Computed values

| compound | symmetry | case | expt. | functional | remark | calculated largest spacing between adjacent energy levels near the Fermi level [eV] |
|---|---|---|---|---|---|---|
| triclinic In₃GaP₄ | P1 | titanium-for-indium substitution (site 3 of 3), 1/12 substitution | In0.75Ga0.25P (P63mc): band gap 1.6 eV (nanostructure, 10 K, photoluminescence assigned to band-to-band emission) | HSE06 | doubtful | 1.244 |